Experimentally, unstrained PdSb (P63/mmc) has a volume of 20.10 Å³/atom (diffraction). With DFT-PBE, we obtain for NiAs-type PdSb (+4.5% isotropic strain within the (10-10) plane) a mean atomic volume of 22 A^3/atom. Calculations on PbRe2O6 (space group R-3m, rhombohedral) (uniaxial strain ∥ [0001]: +2.4%, transverse dimensions constant) with DFT-PBE yield a ⟨dNN⟩ of 2.006 angstrom, a smallest first-neighbour distance of rhenium of 1.885 angstrom and a longest Re–neighbour distance in the first coordination sphere of 2.073 angstrom. Calculations on a sheet of Mo2Se2TeS (+0.75% biaxial strain in its plane) with RPBE yield a workfunction of 4.9 eV. Calculations on Sc2GeSiO7 (space group Cm, monoclinic) with WC yield an electron effective mass of 2.36 m_e.